BaSrSn2Cl12 (No. 166) by r2SCAN → calculated VBM–CBM gap 2.90 eV
Cu2ZnGeTe4 (No. 121), under biaxial strain of +1% in the (110) plane by mBJ → calculated VBM–CBM gap 0.00 eV
Ba2Bi2O5 (P21/c), at 3 GPa by r2SCAN → hole conductivity effective mass (directional harmonic mean) 1.444 m_0
Ni3Fe (No. 194) by HSE06 → formation energy from the elements -0.17 eV/atom
Sc2FeZn4Ge2 (No. 139), with the lattice vectors of Sc2FeAl4Ge2 by HSE06 → calculated VBM–CBM gap 0.00 eV
cubic potassium metatantalate, under biaxial strain of -1% in the (110) plane by HSE06 (remark: doubtful) → hole conductivity effective mass (directional harmonic mean) 1.410 m_0
Co3Pt4Cu5 (P3m1) by PBEsol → C13 134.1 GPa, C33 332.8 GPa, C44 50.55 GPa, highest spin moment of any atom 1.840 μ_B, ν (Hill average) 0.336, longitudinal sound velocity v_l (polycrystalline) 4.832 km/s
RbTlZn2As2 (P-3m1) by HSE06 (remark: doubtful: it includes the strain energy of another functional's geometry) → formation energy from the elements -0.33 eV/atom
tungsten mononitride (WN) (No. 109) by SevenNet-0 (machine-learned potential) → volume per atom 10.4 Å³ per atom [experimental value: WN (P-6m2): volume 10.23 Å³/atom (diffraction)]
C10H10O2S2 (C2/c), +1.5% biaxial strain in the (010) plane, other dimensions held by rVV10 → E(ε) − E(0) 0.574 meV/atom, direction-averaged in-plane stress σ_ip (positive for tension) 0.557 GPa
C2H12Ga2N2 (P21/c), +2.25% shear strain between [001] and [010] by r2SCAN+rVV10 → effective mass of electrons 1.02 m_0
VS2H (No. 160), +3% axial strain in the [1-100] direction by r2SCAN+D3(BJ) (remark: doubtful) → effective mass of electrons 1.14 m_0
WMoIrRh (No. 47) by PET-OMat-S (machine-learned potential) → formation energy from the elements -0.25 eV/atom
silver thioaluminate (AgAlS2) (No. 166) by v2-sregTM → hole conductivity effective mass (directional harmonic mean) 0.688 m_0
PtTa2Te6 (No. 12) by HSE06+D3(BJ) → electronic density of states near the Fermi level (within about 0.2 eV) 0.332 states/eV per atom
W2ZnC (No. 166) by HSE06 (remark: doubtful: it includes the strain energy of another functional's geometry) → formation energy from the elements 0.24 eV/atom
Zr3Se5Te (No. 146), -4.5% (0001) biaxial strain, out-of-plane dimension fixed by TM → electronic density of states near the Fermi level (within about 0.2 eV) 0.172 states/eV per atom
CaK2Se2 (P-3m1), +0.8% biaxial strain in the (10-10) plane by PET-OMat-S (machine-learned potential) → volume per atom 32.8 Å³ per atom
C14H8Se2 (No. 14) by r2SCAN+D3(BJ) → Voigt–Reuss–Hill shear modulus 4.93 GPa, Young's modulus (Voigt–Reuss–Hill average) 12.84 GPa, ν (Hill average) 0.302
GaO (P41212) by r2SCAN → volume per atom 16.2 Å³ per atom
IrPt4Ni3 (No. 139) by LDA → electronic density of states near the Fermi level (within about 0.2 eV) 1.738 states/eV per atom, spin polarisation in the vicinity of the Fermi level -25.52 %, highest spin moment of any atom 0.364 μ_B
plumbic oxide (PbO2) (No. 141), under biaxial strain of +1% in the (100) plane by MACE-MPA-0 (machine-learned potential) → volume per atom 16.9 Å³ per atom [experimental value: unstrained PbO2 (P42/mnm): volume 13.87 Å³/atom (diffraction)]
SC16 gallium monoarsenide, -4.5% axial strain in the [111] direction by PET-MAD-S 1.6 (machine-learned potential) → E(ε) − E(0) 16.20 meV/atom, uniaxial tensile stress (negative in compression) -5.495 GPa
BaNi3Si (No. 129), with the lattice vectors of BaAu3Si by PBEsol → electronic density of states near the Fermi level (within about 0.2 eV) 1.253 states/eV per atom, spin polarisation in the vicinity of the Fermi level -10.51 %, C11 22.18 GPa, C12 26.41 GPa, C13 3.03 GPa, C33 -28.54 GPa
M'-gadolinium orthotantalate by HSE12s → magnetic moment 1.17 μB/atom [experimental value: GdTaO4 (C2/c): saturation moment per atom 1.147 μB (powder, saturating magnetisation at 2 K and 9 T)]
In4BiSe3 (No. 139) by r2SCAN → electronic density of states near the Fermi level (within about 0.2 eV) 0.362 states/eV per atom
Cu2CdSiSe4 (I-42m) by PET-MAD-S 1.6+D3(BJ) (machine-learned potential) → C44 33.84 GPa, ν (Hill average) 0.342, longitudinal sound velocity v_l (polycrystalline) 4.220 km/s, v_t (polycrystal) 2.068 km/s, Debye temperature from elastic constants 246.8 K
Li3LaAs2 (No. 164) by evGW0@r2SCAN → calculated minimum direct band gap 1.504 eV
V10Ru (No. 12), under biaxial strain of -1% in the (001) plane by r2SCAN → volume per atom 13.1 Å³ per atom
MnN2O2 (No. 164) by LDA → magnetic moment 0.60 μB/atom
TaRh (No. 129) by r2SCAN → electronic density of states near the Fermi level (within about 0.2 eV) 0.859 states/eV per atom, average Fermi velocity 3.872 10⁵ m/s
PtPdNi2SiGe3 (No. 6), uniaxial ε_[001] = -2.4%, ε_⊥ = 0 by optB88-vdW → calculated VBM–CBM gap 0.00 eV